Computed values

compound & symmetry & case & observed & theory & remark & result \\
\hline
Ag2Se3Mo3O16 & C2 & - & - & HSE06 & - & theoretical band gap 3.62 eV \\
trigonal InSnSb & P3m1 & -0.75% uniaxial strain parallel to [0001] & - & SevenNet-0 (machine-learned potential) & - & lowest optical phonon at the zone centre (negative if imaginary) 63.43 cm⁻¹ \\
tetragonal Sc4Co & I4/m & +1% (100) biaxial strain & - & GGA-PBEsol & - & volume 20.2 Å³/atom \\
monoclinic Al2B4AsP3Sb2 & Cm & - & - & MVS & - & hole mass (harmonic mean over directions) 0.281 m_e \\
monoclinic KZrAsO5 & C2/c & - & - & GGA-PBEsol & - & mean electron mass 0.58 m_e \\
monoclinic Na2TlInCl4 & P2/m & - & - & HSE06 & - & theoretical band gap 3.34 eV \\
cubic CrMn2Ga & Fm-3m & - & - & GGA-PBEsol & doubtful & theoretical band gap 0.00 eV \\
orthorhombic TiTaNb2 & Pmmm & in the TiTaW2 lattice & - & GGA-PBEsol & - & electron-phonon coupling constant λ 1.375; electrons' mean free path at 300 K 2.069 nm \\
cubic PdAl2 & Fm-3m & - & - & GGA-PBEsol & - & density of states within about 0.2 eV of the Fermi level 0.384 states/eV per atom; mean Fermi velocity 10.60 10⁵ m/s; shear modulus (Hill average) 36.70 GPa; Young's modulus (Hill average) 99.89 GPa; elastic constant C11 161.9 GPa; elastic constant C12 98.62 GPa \\
ramsdellite TiO2 & Pnma & at 5 GPa & TiO2 (Pnma) at ambient pressure: volume = 11.43 Å³/atom (diffraction) & PET-OMAD-S (machine-learned potential) & - & volume 10.6 Å³/atom \\
LaNi4Ga & Cmmm & - & - & HSE06 & - & volume 14.6 Å³/atom \\
tetragonal ordered MgS0.5Se0.5 & I-42d & - & - & GGA-PBEsol & - & energy relative to the R-3m structure 55.25 meV/atom \\
hexagonal AgCuGa2O4 & P-6m2 & - & - & mBEEF & - & theoretical band gap 0.67 eV \\
tetragonal Au2Cu3 & I4/mmm & - & - & HSE06 & - & energy of formation -0.06 eV/atom \\
post-perovskite MgGeO3 & Cmcm & +0.5% biaxial strain in the (100) plane & unstrained MgGeO3 (Pbca): optical gap = 5.68 eV (polycrystal, 295 K, diffuse reflectance) & HSE12 & - & theoretical band gap 5.21 eV \\
trigonal MgZn2O3 & P3m1 & - & MgZn2O3 (alloy, P63mc): band gap = 3.99 eV (film, optical transmission) & LDA & - & theoretical smallest direct gap 1.237 eV \\